Calculated properties

Compound & Symmetry & System & Method & Remark & Result & measured \\
\hline
cubic spinel CdIn$_2$O$_4$ & - & - & LDA & - & cell volume per atom 13.7 Å³ per atom & volume 13.75 Å³/atom (diffraction) \\
SiC4 & R3m & +2% biaxial strain in the (0001) plane & MEAM (force field) & - & strain energy per atom 11.29 meV/atom; average of the two in-plane principal stresses (tension taken as positive) 12.16 GPa & - \\
orthorhombic ZnSiN2 & Pna21 & - & PBE & - & harmonic average of the effective mass of holes over crystal directions 1.196 mₑ & - \\
LaVO$_3$ & Pm-3m & - & PBEsol & not the ground state; doubtful & largest local magnetic moment (spin contribution) 0.483 Bohr magnetons & LaVO3 (phase not stated): ordered moment 1.3 μB (for V, C-type antiferromagnetic phase, approximate) \\
ScTe & Fm-3m & - & AM05 & - & calculated band gap E$_g$ 0.00 eV & - \\
KInP2S7 & C2 & - & optB88-vdW & doubtful & harmonic average of the effective mass of holes over crystal directions 1.117 mₑ & - \\
NbMo$_3$S$_8$ & Imm2 & - & PBE+D3(BJ) & - & cell volume per atom 17.5 Å³ per atom & - \\
wurtzite AlN & P6$_3$mc & biaxially strained by +1% in the (0001) plane & GW (G0W0 from PBE) & - & calculated smallest direct gap 5.418 eV & unstrained AlN (hexagonal, P63mc): band gap 6.0 eV \\